Calculations on Sr3CaB8O16 (P-1) with r2SCAN, of the electrons alone, at long wavelengths yield an optical anisotropy Δn of 0.091 and a n of 1.653. Calculations on Cs2LiO4P (Cmc2_1, #36) with r2SCAN, of the electrons alone, at long wavelengths yield an optical anisotropy Δn of 0.017 and a n of 1.628. With r2SCAN, of the electrons alone, at long wavelengths, we obtain for ordered MgTe0.5S0.5 (Pna2_1, #33) an optical anisotropy Δn of 0.036 and a n of 2.125. Calculations on Zn(OH)2·H2O (P31c, #159) with r2SCAN, of the electrons alone, at long wavelengths yield an optical anisotropy Δn of 0.011 and a n of 1.478. With r2SCANh, of the electrons alone, at long wavelengths, we obtain for orthorhombic perovskite cadmium titanate (Pnma, #62) an optical anisotropy Δn of 0.018 and a n of 2.433. Calculations on LiMg2TaN3F (Amm2) with r2SCAN, of the electrons alone, at long wavelengths yield an optical anisotropy Δn of 0.160 and a n of 2.601. Calculations on TlBiTe2 (Fd-3m) with r2SCAN, of the electrons alone, at long wavelengths yield an optical anisotropy Δn of 0.000 and a n of 5.027. Calculations on Ga4GeSe4 (I-4) with r2SCANh, of the electrons alone, at long wavelengths yield an optical anisotropy Δn of 0.035 and a n of 2.793. With r2SCAN, of the electrons alone, at long wavelengths, we obtain for delta-lithium aluminate an optical anisotropy Δn of 0.011 and a n of 1.731. When LiAlO2 (phase not stated) is measured, the refractive index is 1.6223 (at 589 nm, middle principal value). Calculations on barium tantalum niobium oxide (BaTaNbO6) (R3, #146) with r2SCANh, of the electrons alone, at long wavelengths yield an optical anisotropy Δn of 0.213 and a n of 1.851. Calculations on Gd3Ge4NdO14 (R-3m, #166) with HSE06, on the structure from r2SCAN, of the electrons alone, at long wavelengths yield an optical anisotropy Δn of 0.004 and a n of 2.020. With r2SCANh, of the electrons alone, at long wavelengths, we obtain for sodium silver gold sulfide (Na3Ag2AuS3) (Cmcm, #63) an optical anisotropy Δn of 0.637 and a n of 1.956. Calculations on sodium zinc aluminum sulfide (NaZnAlS3) (Pmn2_1, #31) with r2SCAN, of the electrons alone, at long wavelengths yield an optical anisotropy Δn of 0.056 and a n of 2.073. With r2SCAN+U, of the electrons alone, at long wavelengths, we obtain for monoclinic tungsten trioxide (P2_1/c, #14) an optical anisotropy Δn of 0.271 and a n of 2.291. In the lab, it shows a size of the birefringence of 0.42 (single crystal, 298 K, maximum birefringence, modified Chaulnes method) and a refractive index of 2.5 (single crystal, 298 K, mean of principal indices, modified Chaulnes method). Calculations on FeSbO4 (I41md) with HSE06, on the structure from r2SCAN+U, of the electrons alone, at long wavelengths yield an optical anisotropy Δn of 0.110 and a n of 2.156. Calculations on C2MnO6Sr (R32, #155) with HSE06, on the structure from r2SCAN+U, of the electrons alone, at long wavelengths yield an optical anisotropy Δn of 0.178 and a n of 1.650. Calculations on Hg2Zn3S5 (Imm2) with r2SCANh, of the electrons alone, at long wavelengths yield an optical anisotropy Δn of 0.020 and a n of 2.486. With r2SCAN, of the electrons alone, at long wavelengths, we obtain for sodium hexafluoroaluminate (R3, #146) an optical anisotropy Δn of 0.000 and a n of 1.347. In the lab, Na3AlF6 (cryolite) shows a refractive index of 1.338 (at 589 nm, average over directions). In the lab, Na3AlF6 (cryolite, P21/c) shows a size of the birefringence of 0.001 (single crystal, at 589 nm). With r2SCAN, of the electrons alone, at long wavelengths, we obtain for hexagonal lithium peroxide (P6_3/mmc, #194) an optical anisotropy Δn of 0.309 and a n of 1.700. Calculations on MgWO4 (C2/m) with r2SCAN+U, of the electrons alone, at long wavelengths yield an optical anisotropy Δn of 0.020 and a n of 1.746. In experiments on MgWO4 (P2/c), the refractive index is 2.016 (at 1064 nm, middle principal value, prisms). With HSE06, on the structure from r2SCAN+U, of the electrons alone, at long wavelengths, we obtain for MgV4O9 (P4/n) an optical anisotropy Δn of 0.032 and a n of 1.960. Calculations on LiLuO2 (I41/amd) with HSE06, of the electrons alone, at long wavelengths yield an optical anisotropy Δn of 0.015 and a n of 1.854. With r2SCAN, of the electrons alone, at long wavelengths, we obtain for ordered Na0.5Li0.5SnBr1.5Cl1.5 (R3, #146) an optical anisotropy Δn of 0.037 and a n of 1.946. With r2SCAN0, of the electrons alone, at long wavelengths, we obtain for Y2Zr2O7 (Fd-3m) an optical anisotropy Δn of 0.000 and a n of 1.977.